[vdW-DF-C09] TiMo5Ir2 (P-4m2): DOS within ~0.2 eV of EF = 1.025 states/eV per atom
[PET-MAD-S 1.6 (machine-learned potential)] InTe (Fm-3m), at 1.5 GPa: longitudinal sound speed in the polycrystalline material = 3.128 km s⁻¹, transverse sound velocity vt of the polycrystalline aggregate = 1.594 km s⁻¹, Debye temperature from elastic constants = 172.6 K [lab value: InTe (I4/mcm) at ambient pressure: Debye temperature 169 K (single crystal, calorimetric, T^3 term of the specific heat)]
[r2SCAN meta-GGA] tetragonal PdMoWV (P4mm, no. 99), ordering with P4mm symmetry, 29% of pairs unlike: mass density = 12.17 g/cm3, mean nearest-neighbour distance = 2.656 Å
[SOGGA] InFeIr2 (Fm-3m): DOS within ~0.2 eV of EF = 0.933 states/eV per atom, mean magnitude of the group velocity on the Fermi surface = 1.899 10⁵ m/s, spin polarisation in the vicinity of the Fermi level = -80.34 %, highest spin magnetic moment among all atomic sites = 3.163 μB